Crystal	Space group	System	experimental value	Method	Remark	Result
Ga8TeSe7	P3m1	-	-	PBE0@PBE	-	theoretical largest gap near EF 1.905 eV; theoretical energy gap between occupied and unoccupied states 1.905 eV
Mo2S2SeTe	P3m1	neutral S-on-Se antisite, 24-atom cell	-	HSE06 hybrid DFT	doubtful: the step to a band edge, which was taken from another method's bands, may not hold here	theoretical largest gap near EF 0.737 eV; theoretical energy gap between occupied and unoccupied states 0.737 eV
monoclinic Mg3Zn2O5	C2/m, No. 12	neutral zinc vacancy (VZn), 30-atom cell	-	HSEsol	-	theoretical largest gap near EF 3.550 eV; theoretical energy gap between occupied and unoccupied states 0.313 eV; net spin magnetic moment per cell 2 μB; highest spin magnetic moment among all atomic sites 0.404 μB
SnPtTeSSe2	-	freestanding sheet	-	HSE06 hybrid DFT	-	theoretical largest gap near EF 1.593 eV; theoretical energy gap between occupied and unoccupied states 1.593 eV
Zn2STe	R3m	neutral Te vacancy, 28-atom cell	undoped ZnS0.5Te0.5 (alloy): band gap = 2.36 eV	SCAN	-	theoretical largest gap near EF 1.357 eV; theoretical energy gap between occupied and unoccupied states 1.357 eV
tetragonal CsAuCl3	-	platinum replacing gold (PtAu) (4-fold site), 1 in 6	-	r2SCAN meta-GGA	doubtful	theoretical largest gap near EF 0.767 eV
monoclinic GaAl2AsSb2	Cm, No. 8	neutral antisite antimony on the arsenic sublattice (SbAs), 30-atom cell	-	HSE06@PBE	-	theoretical largest gap near EF 1.159 eV; theoretical energy gap between occupied and unoccupied states 1.159 eV
orthorhombic LiTaO3	Cmcm, No. 63	fluorine replacing oxygen (FO) (next to 2 Li and 1 Ta), 8.33% F	undoped LiTaO3 (R3c): band gap = 4.64 eV (optical absorption edge)	HSE06 hybrid DFT	-	theoretical largest gap near EF 5.033 eV; theoretical energy gap between occupied and unoccupied states 0.000 eV
monoclinic Zn4S3Se	Pm, No. 6	indium replacing zinc (InZn) (site 1 of 4), 6.25% In	-	DFT (PBEsol)	-	theoretical largest gap near EF 1.252 eV; theoretical energy gap between occupied and unoccupied states 0.000 eV
NaLaW2O8	C2	neutral O vacancy (site 1 of 2), 24-atom cell	undoped NaLaW2O8 (I41/a): optical gap = 4.07 eV (powder, UV absorption spectroscopy)	HSE06@PBE	-	theoretical largest gap near EF 3.213 eV; theoretical energy gap between occupied and unoccupied states 2.502 eV
trigonal GeSi5C6	P3m1, No. 156	neutral antisite carbon on the germanium sublattice (CGe), 48-atom cell	-	DFT (PBE)	-	theoretical largest gap near EF 1.708 eV; theoretical energy gap between occupied and unoccupied states 1.708 eV
InGaSeTe	-	freestanding sheet	-	DFT (PBE)	-	theoretical largest gap near EF 0.519 eV; theoretical energy gap between occupied and unoccupied states 0.519 eV
monoclinic CuP2	P2_1/c, No. 14	silver replacing copper (AgCu), 1 in 8	undoped CuP2 (P21/c): band gap = 1.55 eV (optical absorption edge at room temperature)	HSE06 hybrid DFT	-	theoretical largest gap near EF 1.446 eV; theoretical energy gap between occupied and unoccupied states 1.446 eV
hexagonal BiTeCl	P6_3mc, No. 186	neutral bismuth interstitial (Bi(i)), under -1% of biaxial strain in the (0001) plane (on the ordered crystal's own axes), 24-atom cell	BiTeCl (P63mc): band gap = 0.77 eV (an absorption edge that doping may raise slightly, at 5 K, by infrared transmission, on thin flakes)	PBEsol+D3	doubtful: the moment doesn't fit the electron count, so bands are partly filled on this k-mesh	theoretical largest gap near EF 0.428 eV; theoretical energy gap between occupied and unoccupied states 0.000 eV
monoclinic Ga5AlN6	Cm, No. 8	-	-	HSE06@PBE	-	theoretical largest gap near EF 3.373 eV; theoretical energy gap between occupied and unoccupied states 3.373 eV
CuPt-ordered GaAlAs2	R3m	-	-	HSE06@PBE	-	theoretical largest gap near EF 1.533 eV; theoretical energy gap between occupied and unoccupied states 1.533 eV
GeSi2O6	C2	neutral Ge vacancy, 36-atom cell	-	HSE06@PBE	-	theoretical largest gap near EF 3.510 eV; theoretical energy gap between occupied and unoccupied states 1.030 eV; net spin magnetic moment per cell 4 μB; highest spin magnetic moment among all atomic sites 0.536 μB
monoclinic GeSn3O8	P2/m, No. 10	neutral antisite tin on the germanium sublattice (SnGe), 48-atom cell	-	DFT (PBEsol)	-	theoretical largest gap near EF 1.069 eV; theoretical energy gap between occupied and unoccupied states 1.069 eV
triclinic GeSi11	P1, No. 1	boron replacing silicon (BSi) (site 4 of 6), 1 in 33	-	GFN1-xTB (tight binding)	-	theoretical largest gap near EF 0.391 eV; theoretical energy gap between occupied and unoccupied states 0.000 eV
rhombohedral Li2TaNbO6	R3, No. 146	-	-	GLLB-SC	-	theoretical largest gap near EF 6.056 eV; theoretical energy gap between occupied and unoccupied states 6.056 eV
tetragonal WMoO6	P4cc, No. 103	-	-	PBE0	-	theoretical largest gap near EF 2.721 eV; theoretical energy gap between occupied and unoccupied states 2.721 eV
GaAl4P5	I-4	-	-	DFT (PBEsol)	-	theoretical largest gap near EF 1.459 eV; theoretical energy gap between occupied and unoccupied states 1.459 eV
RbNaH2O2	Pm	N substituting for O (6-fold site), 1 in 12	-	HSE06@PBE	doubtful	theoretical largest gap near EF 2.922 eV
monoclinic HfTiO4	P2_1/m, No. 11	-	HfTiO4 (orthorhombic, Pbcn): optical gap = 3.42 eV (film, as deposited, indirect allowed transition, XPS Hf:Ti 0.48:0.52, optical absorption)	DFT (PBE)	-	theoretical largest gap near EF 3.162 eV; theoretical energy gap between occupied and unoccupied states 3.162 eV